- Cd2Li [P6/mmm]: PBE volume per atom 21 Å³/atom
- CrFe2 [Fmmm], +1% biaxial strain in the (001) plane: PBEsol total magnetic moment per atom 0.0 μ_B/atom
- AgMg2Li [Fm-3m], [111] axis strained uniaxially by -0.75%: MACE-MPA-0 (machine-learned potential) strain energy per atom 0.294 meV atom⁻¹, tension-positive uniaxial stress -0.682 GPa
- ZrSnSi2O8 [Immm], -3% biaxial strain in the (001) plane: HSE06@PBE theoretical direct gap Eg,dir 5.079 eV
- lead zirconate titanate 50/50 [Pmm2], -2.25% (001) biaxial strain: PBEsol maximum distance from O to its first-shell neighbors 2.079 angstrom, out-of-plane strain ε⊥ for the (001) orientation 4.916 %
- AlBN2 [Pmma], 1.5 GPa: rev-vdW-DF2 lattice parameter a 6.468 angstrom, b lattice parameter 2.744 angstrom, lattice parameter c 5.013 angstrom, density ρ 2.456 g/cm3, average nearest-neighbor distance ⟨dNN⟩ 1.540 angstrom, minimum first-shell coordination distance d_min of N 1.435 angstrom
- CaZrRh2In10 [Pmmm], -2.4% uniaxial strain along [001]: optB88-vdW electronic DOS in a window of about ±0.4 eV centered on the Fermi energy 0.423 states/eV per atom, strain energy per atom 3.503 meV atom⁻¹, tension-positive uniaxial stress -2.059 GPa
- marcasite-type iron diselenide: PBEsol lattice parameter a 4.725 angstrom, b lattice parameter 5.694 angstrom, lattice parameter c 3.549 angstrom, density ρ 7.436 g/cm3, average nearest-neighbor distance ⟨dNN⟩ 2.330 angstrom [experiment: a = 4.804, b = 5.784, c = 3.586 Å (diffraction, on the paper's own axes), density 7.21 g/cm³ (ferroselite)]
- silver(I) nitrite [Imm2], [100] axis strained uniaxially by -1.2%: PET-MAD-S 1.6+D3(BJ) (machine-learned potential) lowest optical phonon frequency at Γ (imaginary shown as negative) 56.62 cm^-1
- MoTeBr [F-43m]: PBE formation energy from the elements -0.3 eV/atom
- Ba2ZrTiO6 [Pmm2], started as Pm: PBEsol density ρ 6.151 g/cm3, average nearest-neighbor distance ⟨dNN⟩ 2.138 angstrom, lattice parameter a 4.094 angstrom, b lattice parameter 8.103 angstrom, lattice parameter c 4.148 angstrom, minimum Ti–neighbor distance d_min 1.830 angstrom
- Al3Cu [P4/mmm]: PBEsol electronic DOS in a window of about ±0.2 eV centered on the Fermi energy 0.332 states/eV per atom, mean Fermi speed 10.01 10⁵ m/s, intraband plasma frequency ωp (isotropic average) 9.514 eV, basal-plane Drude plasma energy ħω_p 9.993 eV, c-axis unscreened plasma energy 8.476 eV, bulk resistivity × MFP, directional mean 7.114 10⁻¹⁶ Ω m²
- GaSc2N3 [P-3m1]: PBEsol lowest optical phonon frequency at Γ (imaginary shown as negative) 118.6 cm^-1, orientationally averaged electronic relative permittivity εr,∞ 9.704, static refractive index n(0) averaged over directions 3.115
- In4Te2SeS [P3m1]: MACE-MPA-0+D3(BJ) (machine-learned potential) (remark: without LO-TO splitting) highest-frequency Γ mode without LO–TO splitting 238 cm^-1
- ordered Sn0.2Si0.3Ge0.5 [I-4m2]: rSCAN formation energy from the elements 0.1 eV/atom
- HgMgAg2As2S6 [P1]: PBEsol conduction-band effective mass 0.43 mₑ
- RuHfB [P-62m]: optB88-vdW electronic DOS in a window of about ±0.2 eV centered on the Fermi energy 0.262 states/eV per atom
- TaWSe4, sheet: PW91 electron work function 5.3 eV
- InS, sheet, +1.5% uniaxial strain along a shortest lattice vector: HSE06@PBE theoretical band-gap energy 2.7 eV
- ordered Ga0.5Al0.5N [Pmn21], [100] axis strained by +2.4%, remaining dimensions unchanged: PBE conduction-band effective mass 0.23 mₑ
- Al2GaB3Sb6 [P3m1]: MACE-MPA-0 (machine-learned potential) lowest optical phonon frequency at Γ (imaginary shown as negative) 32.34 cm^-1
- lanthanum orthoniobate [P-4m2]: HSEsol theoretical direct gap Eg,dir 3.252 eV [experiment: LaNbO4 (C2/c): optical gap 4.35 eV (from a fit that allows for excitons, at an unstated temperature, by diffuse reflectance, on a powder)]
- Mo3Al5 [Pmmm]: MACE-MPA-0 (machine-learned potential) (remark: doubtful: it relaxed to a cell whose proportions differ from the given one's by over 8%) bulk modulus B0 161 GPa
- Hf3SnSe8 [P-4]: PET-MAD-S 1.6 (machine-learned potential) formation energy from the elements -1.0 eV/atom
- MnTi2HfO6 [R3]: LDA (remark: doubtful) total magnetic moment per atom 0.3 μ_B/atom
- Mg2BVO6 [R3], [11-20] axis strained uniaxially by -1.5%: PBEsol theoretical band-gap energy 3.0 eV
- ordered WSe0.25S1.75 [R3m], -1% (0001) biaxial strain: GFN1-xTB (tight binding) strain energy per atom 2.594 meV atom⁻¹, average in-plane stress (tensile positive) -2.463 GPa
- MoSb2 [Pnnm], +0.8% biaxial strain in the (001) plane: PBE electronic DOS in a window of about ±0.2 eV centered on the Fermi energy 1.019 states/eV per atom
- LiCo6Ge3Si3 [P-6m2], at 3 GPa: MACE-MPA-0 (machine-learned potential) volume per atom 12 Å³/atom
- Li2NbBiO6 [R3], -1% uniaxial strain along [0001]: MACE-MPA-0 (machine-learned potential) strain energy per atom 0.447 meV atom⁻¹, tension-positive uniaxial stress -1.152 GPa
- Cu3Co3V2 [C2/m]: PET-OMat-S (machine-learned potential) bulk modulus B0 185 GPa
- Ga4Tl4SSe7 [Pm]: rev-vdW-DF2 ⟨d⟩ from the Tl site to its 4 NNs 2.731 angstrom